Task: estimate the CHGNet 0.3.0 (machine-learned potential) result for CoVO<sub>4</sub> (Cmmm, #65) (-1% biaxial strain in the (010) plane).
Answer: energy relative to the unstrained structure 1.333 meV/atom and half-trace of the in-plane stress tensor (compression negative) -0.907 GPa

Q: What does PBE give for BaSnO3 (Imma)?
A: The formation energy per atom is -2.20 eV per atom.

Task: estimate the PET-OMat-S (machine-learned potential) result for ordered Ni<sub>3</sub>Ge<sub>0.5</sub>Si<sub>0.5</sub> (P4/mmm, #123) (-1.2% biaxial strain in the (001) plane).
Answer: average volume per atom 10.9 Å³ per atom

Task: estimate the PET-MAD-S 1.6 (machine-learned potential) result for Sc<sub>3</sub>CoC<sub>4</sub> (Immm, #71) (+3% biaxial strain in the (001) plane).
Answer: energy relative to the unstrained structure 20.43 meV/atom and half-trace of the in-plane stress tensor (compression negative) 9.509 GPa

Q: What does PBEsol give for SnSSe (Cc, #9) (-0.8% uniaxial strain along [010])?
A: The energy relative to the unstrained structure is 0.071 meV/atom and the applied uniaxial stress (σ > 0 for tension) is -0.068 GPa.

Task: estimate the GFN1-xTB (tight binding) result for a freestanding sheet of NbWS<sub>4</sub> (+2% uniaxial strain in its plane, at right angles to a shortest lattice vector, other dimensions held).
Answer: calculated VBM–CBM gap 0.00 eV

Task: estimate the PBE+U result for K<sub>3</sub>Fe<sub>2</sub>O<sub>4</sub> (Fdd2, #43).
Answer: magnetic moment 0.00 μ_B/atom

Task: estimate the PET-OMAD-S (machine-learned potential) result for Mg<sub>3</sub>Cu<sub>3</sub>Sb<sub>4</sub> (P-43m, #215).
Answer: formation energy per atom 0.00 eV per atom

Q: What does PBE give for ordered AlAs<sub>0.5</sub>Sb<sub>0.5</sub> (R3m, #160) (-0.8% biaxial strain in the (0001) plane)?
A: The lattice constant a is 4.197 Å, the lattice parameter c is 20.85 Å, the density is 3.926 g/cc, the avg. NN distance r<sub>NN</sub> is 2.535 Å, the minimum first-shell distance around Al is 2.487 Å and the maximum first-shell bond length around aluminum is 2.688 Å.

Q: What does LDA give for SnHfSi<sub>2</sub>O<sub>8</sub> (Imm2, #44)?
A: The direction-averaged hole mass m<sub>h</sub> (harmonic mean) is 1.569 m_e.

Q: What does PBE give for CoAl (R-3m, #166) (+0.5% biaxial strain in the (0001) plane)?
A: The average volume per atom is 13.1 Å³ per atom.

Q: What does PBE give for MgCo<sub>3</sub>O<sub>4</sub> (Pmm2, #25) (at 10 GPa)?
A: The density of states within about 0.2 eV of the Fermi energy is 0.825 states/eV per atom, the spin polarization near E<sub>F</sub> is -50.05 % and the maximum local spin moment is 2.240 μ_B.

Task: estimate the TPSS result for Pd (I4/mmm).
Answer: density of states within about 0.2 eV of the Fermi energy 1.491 states/eV per atom and ⟨v<sub>F</sub>⟩ 4.215 10⁵ m/s

Q: What does LDA give for trigonal Se (P3221) (remark: doubtful: it relaxed to a cell whose proportions differ from the given one's by over 8%)?
A: The average volume per atom is 24.0 Å³ per atom.
In experiments on Se (P3221), the volume is 27.10 Å³/atom (diffraction).

Q: What does revPBE give for AgCuAl<sub>4</sub> (Cmmm, #65)?
A: The density of states within about 0.2 eV of the Fermi energy is 0.302 states/eV per atom.

Q: What does PBE give for ordered TaSi<sub>0.5</sub>Ge<sub>0.5</sub> (Pmmm, #47)?
A: The average volume per atom is 16.4 Å³ per atom.